First-principles data

## Zn4Ca7BaS12 in Pm, in the unit cell of BaSr7Zn4S12
HSE06@PBE results
computed minimum direct energy gap: 3.386 eV

## spinel CdY2Se4
DFT (LDA) results
computed minimum direct energy gap: 0.355 eV

## Pb2SbTaO6 in Pmm2
DFT-PBE results
computed minimum direct energy gap: 1.196 eV

## Hg5CdSe6 in P1
HSE06@PBE results
computed minimum direct energy gap: 1.464 eV

## SnGeSb4Te8 in Cm, -1% (100) biaxial strain
PBE+D3(BJ) results
remark: doubtful: the gap is so narrow that the bands may be crossed or inverted
computed minimum direct energy gap: 0.136 eV

## ScInS3, ultrathin sheet, in the unit cell of BiScS3
DFT (LDA) results
computed minimum direct energy gap: 1.036 eV

## TiPdSi in F-43m
WC results
computed minimum direct energy gap: 1.522 eV

## Sn2ZnCdO6 in R3
WC results
computed minimum direct energy gap: 1.289 eV

## NaCl-type CsH
DFT-PBEsol results
computed minimum direct energy gap: 2.065 eV
expt.: band gap 4.4 eV (at zero pressure)

## HfTiO4 in Pc
GW (G0W0 from PBEsol) results
computed minimum direct energy gap: 4.770 eV

## BaAlBO3F2 in P-62c
HSE06@PBE results
computed minimum direct energy gap: 8.438 eV
expt.: optical gap 7.52 eV (UV absorption edge)

## Sc2TiGeO7 in Cmc21
DFT-PBE results
computed minimum direct energy gap: 3.214 eV

## ZnHg2MgS4 in P3m1
HSE06@PBE results
computed minimum direct energy gap: 1.200 eV

## Ti2PbCaO5S in Amm2
DFT (LDA) results
computed minimum direct energy gap: 1.728 eV

## K4NiPdAs4 in C2/m
DFT-HSE06 results
remark: doubtful: the step to a band edge, which was taken from another method's bands, may not hold here
computed minimum direct energy gap: 1.331 eV

## tetragonal perovskite TiBaO3, +1% strain along [100], no Poisson relaxation
GLLB-SC results
computed minimum direct energy gap: 4.044 eV
expt.: unstrained TiBaO3 (tetragonal, P4mm): smallest direct gap 3.13 eV (single crystal, 298 K, from k^2 extrapolation, optical absorption edge)

## ZnCdCaSb2 in P3m1, -2% (0001) biaxial strain
DFT (LDA) results
remark: doubtful: the gap is so narrow that the bands may be crossed or inverted
computed minimum direct energy gap: 0.208 eV

## spinel Si3N4
DFT-r2SCAN results
computed minimum direct energy gap: 4.027 eV
expt.: band gap 4.8 eV (cubic spinel, powder, soft X-ray absorption and emission spectroscopy)

## AuKC2N2 in R-3
PBE0@PBE results
computed minimum direct energy gap: 4.594 eV

## hexagonal La2O3, uniaxially strained by +1% along [0001]
DFT-PBE results
computed minimum direct energy gap: 3.972 eV
expt.: La2O3 (C-form, Ia-3): optical gap 5.6 eV (film, onset of strong absorption, UV absorption edge)

## TiRb4Se4 in P-43m
DFT-r2SCAN results
computed minimum direct energy gap: 2.550 eV

## Cu7NaO4 in C2/m
DFT-HSE06 results
computed minimum direct energy gap: 2.375 eV

## Zn2Mg2SSe3 in P3m1
PBEsol+D3(BJ)+SOC results
computed minimum direct energy gap: 1.658 eV

## quartz (SiO2) in P3221, -2% (0001) biaxial strain
HSE06@PBE results
computed minimum direct energy gap: 8.054 eV
expt.: unstrained SiO2 (P42/mnm): optical gap 8.75 eV (single crystal, 290 K, optical absorption threshold)